When Sr2SbSnAs (P21/m) is calculated with HISS, the calculated bandgap energy is 0.85 eV.
When BaNiLiGa (#160) is calculated with HSE06, the average volume per atom is 22.8 Å3/atom.
We ran optB88-vdW on ZrAg2 (I4/mmm) (on the lattice of YAg2) and found that its average DOS within approximately ±0.2 eV of the Fermi level is 0.657 states/eV per atom and its mean Fermi velocity ⟨vF⟩ is 2.072 10⁵ m/s.
We ran PBEsol on normal spinel Mg₂SnO₄ and found that its highest Γ-point phonon frequency of the simulation cell is 699.9 1/cm.
In experiments on BaMoO4 (I41/a), the static permittivity is 9.84 (microwave dielectric measurement). When BaMoO₄ (#63) is calculated with PBEsol, the static dielectric constant is 7.4.
We ran HSE06 on LaYCu₂O₄ (#187) (superlattice period 2 + 2) and found that its average volume per atom is 16.7 Å3/atom.
When Sn₂PbGeSe₂Te₂ (#6) (biaxially strained by +0.8% in the (001) plane) is calculated with r2SCAN+rVV10, the d_max from Te to its first coordination shell is 3.667 Å and the (001) out-of-plane strain is -0.332 %.
We ran HSE06 on In₅Ga₂AsSb₆ (#160) and found that its average volume per atom is 32.4 Å3/atom.